crystal & space group & case & measured & functional & cell volume per atom [Å^3/atom] \\
\hline
CaMg₂AsBi & P3m1 & - & - & DFT (LDA) & 25 \\
AgSbS₂ & R3m & - & AgSbS2 (C2/c): volume = 23.17 Å³/atom (diffraction) & MACE-MPA-0 (machine-learned potential) & 27 \\
Sc2InAlO6 & R3 & R3 order with 46% unlike pairs & - & MACE-MPA-0+D3(BJ) (machine-learned potential) & 11 \\
ordered Ba₀.₅Ca₀.₅MgO₂ & P4/mmm & - & - & MACE-MPA-0 (machine-learned potential) & 15 \\